HSE06+D3 gives C$_2$H$_8$BrNOGe (space group No. 2) (under 4.5 GPa) a volume of 9.1 A^3/atom.
GGA-PBEsol gives SnMnMg (space group No. 129) (spin polarization neglected) a volume of 18.1 A^3/atom.
SevenNet-0 (machine-learned potential) gives Co$_5$Ru$_2$ (space group No. 166) a volume of 12.2 A^3/atom.
SevenNet-l3i5 (machine-learned potential) predicts that CdHg3Se4 (space group R3m) has a volume of 30.7 A^3/atom.
GGA-PBEsol gives Cu$_3$Ag$_2$Co$_2$ (space group No. 160) a volume of 12.8 A^3/atom.
MACE-MPA-0 (machine-learned potential) predicts that Mg4HgTe5 (space group R-3m) (at 2 GPa) has a volume of 26.3 A^3/atom.
MS2 predicts that RhBaO$_6$Br (space group No. 149) has a volume of 14.5 A^3/atom.
SevenNet-l3i5 (machine-learned potential) predicts that Fe2Al3Ga (space group Fd-3m) has a volume of 13.6 A^3/atom.
GGA-PBEsol predicts that Ce$_2$Se$_2$BrCl (space group No. 115) has a volume of 24.2 A^3/atom.
rVV10 gives ditungsten trinitride (space group No. 194) (under 4.5 GPa) a volume of 11.1 A^3/atom.
GGA-PBEsol gives Zr$_3$CN$_2$ (space group No. 187) a volume of 12.1 A^3/atom.
vdW-DF2 predicts that CsRb2RhO4 (space group I-4m2) has a volume of 22.2 A^3/atom.
HSE03 gives GaHf$_4$O$_8$ (space group No. 216) a volume of 15.1 A^3/atom.
r²SCAN gives LaRhTl4Si2 (space group P4/mmm) a volume of 24.0 A^3/atom.
MS-PBEl predicts that tetragonal triuranium silicide has a volume of 18.2 A^3/atom. When it is measured, the volume is 19.77 Å³/atom (diffraction).
PET-MAD-S 1.6+D3(BJ) (machine-learned potential) predicts that Ti3PtS8 (space group R-3m) (at 1.5 GPa) has a volume of 18.7 A^3/atom.
r2SCAN+D3(BJ) gives C$_4$H$_4$Cl$_2$ (space group No. 2) (under 4.5 GPa) a volume of 10.4 A^3/atom.
HSE06+D3 predicts that C$_{14}$H$_{14}$N$_4$O$_6$ (space group No. 2) has a volume of 9.0 A^3/atom. As measured, it has a volume of 9.09 Å³/atom (100 K, diffraction).
r²SCAN gives SnNiIr$_2$ (space group No. 123) a volume of 14.6 A^3/atom.
PET-OMAD-S (machine-learned potential) predicts that Ba4In (space group I4/m) has a volume of 49.6 A^3/atom.
TM predicts that Pb$_2$ZnTi (space group No. 123) has a volume of 21.2 A^3/atom.
rev-vdW-DF2 predicts that chromium(VI) fluoride (space group No. 148) (+1.5% (11$\bar{2}$0) biaxial strain) (remark: doubtful: two programs disagree under rev-vdW-DF2) has a volume of 13.0 A^3/atom.
GGA-PBEsol predicts that Be$_2$Cd$_6$Se$_5$Te$_3$ (space group No. 156) has a volume of 27.4 A^3/atom.
r2SCAN+D3(BJ) predicts that C$_{12}$H$_8$N$_2$Te$_4$ (space group No. 2) (+1% (001) biaxial strain) has a volume of 13.1 A^3/atom.